DFT results

r²SCAN run on CaGe2Cl4 (P-3m1) finished: density = 2.64 g/cm³, energy above competing phases = 34 meV/atom, cohesive energy = 3.68 eV/atom
r2SCAN+U run on rhombohedral CdCoF6 (No. 148) finished: formation energy = -2.04 eV/atom
r²SCAN run on monoclinic NiZn5Ga (No. 12) finished: theoretical band gap = 0.00 eV
r²SCAN run on hexagonal Ru7B3 (No. 186), no spin finished: volume = 11.3 Å³/atom; vs experimental value: Ru7B3 (P63mc): volume 11.37 Å³/atom (diffraction)
r²SCAN run on tetragonal AlPO4 (No. 114) finished: net magnetic moment = 0.00 μB/atom
r²SCAN run on KBaMn2O5 (Immm) finished: volume = 13.3 Å³/atom
GGA-PBE run on monoclinic CrSeF (No. 8) finished: net magnetic moment = 1.00 μB/atom
r2SCAN+U+rVV10 run on orthorhombic NaMnO2 (No. 36) finished: largest atomic moment = 3.31 μB, magnetisation = 0.00 T, lead of parallel spins over the best other order = -51 meV per magnetic atom; vs experimental value: NaMnO2 (C2/m): ordered moment 2.92 μB (for Mn, neutron powder diffraction)